1. L12 Fe3Pt (Pm-3m), -1% uniaxial strain along [001]: GGA-PBEsol net spin moment 2.0 μB per atom; vs measured: unstrained Fe0.75Pt0.25 (alloy, Fm-3m): saturation moment per atom = 2.2 μB (magnetization)
2. Cr3CoAs4 (P2/m): GGA-PBEsol net spin moment 0.9 μB per atom